Cu$_4$GeSiSb$_4$ in #38 was studied in LDA, where its density of states within about 0.2 eV of the Fermi level equals 0.454 states/eV per atom. Within PBEsol, Cd$_3$In in #221 is found to have a density of states within about 0.2 eV of the Fermi level of 0.366 states/eV per atom and a mean Fermi velocity of 12.88 10⁵ m/s. FeCo2Ni in P-6m2 was studied in r2SCAN, where its density of states within about 0.2 eV of the Fermi level equals 0.777 states/eV per atom, its mean Fermi velocity equals 3.388 10⁵ m/s, its spin polarisation near the Fermi level equals -66.85 % and its largest spin moment on one atom equals 2.706 μB. Within r2SCAN+rVV10, BiNbSe$_4$ in #187 is found to have a density of states within about 0.2 eV of the Fermi level of 0.807 states/eV per atom. Ba$_2$TiRuO$_6$ in #225 was studied in PBEsol, where its density of states within about 0.2 eV of the Fermi level equals 0.268 states/eV per atom, its spin polarisation near the Fermi level equals -59.95 %, its shear modulus (Hill average) equals 105.6 GPa, its Young's modulus (Hill average) equals 266.2 GPa, its elastic constant C11 equals 326.7 GPa and its elastic constant C12 equals 114.4 GPa. Zr$_2$CSn MAX phase in #194 (uniaxial strain ∥ [11$\bar{2}$0]: -0.8%) was studied in PBE, where its density of states within about 0.2 eV of the Fermi level equals 0.415 states/eV per atom, its energy relative to the unstrained cell equals 0.719 meV/atom and its uniaxial stress, positive in tension equals -1.478 GPa. Within WC, NbW in #65 is found to have a density of states within about 0.2 eV of the Fermi level of 0.647 states/eV per atom and a mean Fermi velocity of 7.278 10⁵ m/s. Within PBEsol, PtCo$_3$SiS$_2$ in #166 (20 GPa) is found to have a density of states within about 0.2 eV of the Fermi level of 0.909 states/eV per atom, a spin polarisation near the Fermi level of 5.21 % and a largest spin moment on one atom of 0.414 μB. Within PBEsol, Fe2P-type Pt$_2$Ge in #189 (uniaxial strain ∥ [1$\bar{1}$00]: +1.5%) is found to have a density of states within about 0.2 eV of the Fermi level of 0.219 states/eV per atom. Within PBEsol, BaSn$_2$P$_2$ in #139 (same cell size and shape as BaZn$_2$P$_2$) is found to have a density of states within about 0.2 eV of the Fermi level of 0.354 states/eV per atom. Within r2SCAN, ThRh$_2$Si$_2$ in #139 (+2.4% biaxial strain parallel to (100)) is found to have a density of states within about 0.2 eV of the Fermi level of 0.503 states/eV per atom, an energy relative to the unstrained cell of 16.53 meV/atom and a mean in-plane stress, positive in tension of 6.219 GPa. TaSiC2 in P3m1 was studied in RPBE, where its density of states within about 0.2 eV of the Fermi level equals 0.283 states/eV per atom. zinc-blende FeN in F-43m (-1.6% uniaxial strain along [110]) was studied in r2SCAN, where its density of states within about 0.2 eV of the Fermi level equals 0.541 states/eV per atom and its mean Fermi velocity equals 4.117 10⁵ m/s. Within r2SCAN, hexagonal niobium diboride is found to have a density of states within about 0.2 eV of the Fermi level of 0.331 states/eV per atom and a mean Fermi velocity of 8.520 10⁵ m/s. Within LDA, SrNbBiS$_6$ in #149 is found to have a density of states within about 0.2 eV of the Fermi level of 0.438 states/eV per atom. Within r2SCAN, ordered Ta$_{0.5}$Nb$_{0.5}$Co$_3$ in #123 (12 GPa) is found to have a density of states within about 0.2 eV of the Fermi level of 0.814 states/eV per atom. 1T-TaSe2 in P-3m1 (+2% biaxial strain in the (0001) plane) was studied in LDA, where its density of states within about 0.2 eV of the Fermi level equals 0.529 states/eV per atom, its mean Fermi velocity equals 5.215 10⁵ m/s, its energy relative to the unstrained cell equals 8.361 meV/atom and its mean in-plane stress, positive in tension equals 3.263 GPa. Within PBEsol, Y$_2$IrNi in #225 is found to have a density of states within about 0.2 eV of the Fermi level of 0.547 states/eV per atom and a mean Fermi velocity of 5.918 10⁵ m/s. Within PBEsol, Si$_5$C$_3$Ge$_2$ in #119 (+0.8% biaxial strain parallel to (001)) is found to have a density of states within about 0.2 eV of the Fermi level of 0.203 states/eV per atom and a mean in-plane stress, positive in tension of 1.431 GPa. Hf$_2$ZrTiN$_4$ in #10 (+1% biaxial strain parallel to (100)) was studied in SCAN, where its density of states within about 0.2 eV of the Fermi level equals 0.346 states/eV per atom. cubic SrNbO$_3$ (-0.5% biaxial strain parallel to (001)) was studied in r2SCAN (remark: doubtful), where its density of states within about 0.2 eV of the Fermi level equals 0.240 states/eV per atom. Within r2SCAN, NbSiC2 in P63mc is found to have a density of states within about 0.2 eV of the Fermi level of 0.384 states/eV per atom. Within PBE, HfRuSe4 in P4/mmm (on the lattice of HfSnSe4) is found to have a density of states within about 0.2 eV of the Fermi level of 0.528 states/eV per atom. Hf$_4$NbN$_5$ in #139 (-2.4% biaxial strain parallel to (100)) was studied in revPBE (remark: doubtful), where its density of states within about 0.2 eV of the Fermi level equals 0.329 states/eV per atom. Within PBEsol, RuFe$_4$ in #69 (applied [001]–[100] shear of +3.6%) is found to have a density of states within about 0.2 eV of the Fermi level of 0.970 states/eV per atom, a spin polarisation near the Fermi level of 14.02 %, a largest spin moment on one atom of 2.366 μB, an energy relative to the unstrained cell of 6.627 meV/atom and a shear stress of 5.063 GPa. IrPt in C2/m (at 8 GPa) was studied in r2SCAN, where its density of states within about 0.2 eV of the Fermi level equals 1.185 states/eV per atom and its mean Fermi velocity equals 4.141 10⁵ m/s. Within PBE, C15 CaPt2 in Fd-3m is found to have a density of states within about 0.2 eV of the Fermi level of 0.708 states/eV per atom. Within rev-vdW-DF2, PtReSe$_4$ in #156 is found to have a density of states within about 0.2 eV of the Fermi level of 0.549 states/eV per atom, a spin polarisation near the Fermi level of 77.55 % and a largest spin moment on one atom of 0.847 μB. Within PBE, Sm$_2$CrAlO$_6$ in #123 (4.5 GPa) is found to have a density of states within about 0.2 eV of the Fermi level of 1.627 states/eV per atom, a spin polarisation near the Fermi level of 74.30 % and a largest spin moment on one atom of 5.239 μB. Within PBEsol, α-tantalum metal (3 GPa) is found to have a density of states within about 0.2 eV of the Fermi level of 1.287 states/eV per atom, a mean Fermi velocity of 6.222 10⁵ m/s and a melting point of 3189 K. When Ta (Im-3m) at ambient pressure is measured, the melting point is 3290 K (CRC Handbook value). Within PBE, ZrSi$_2$C$_2$Sn in #156 is found to have a density of states within about 0.2 eV of the Fermi level of 0.560 states/eV per atom. SrSn2Si2 in P-3m1 was studied in optB86b-vdW, where its density of states within about 0.2 eV of the Fermi level equals 0.259 states/eV per atom.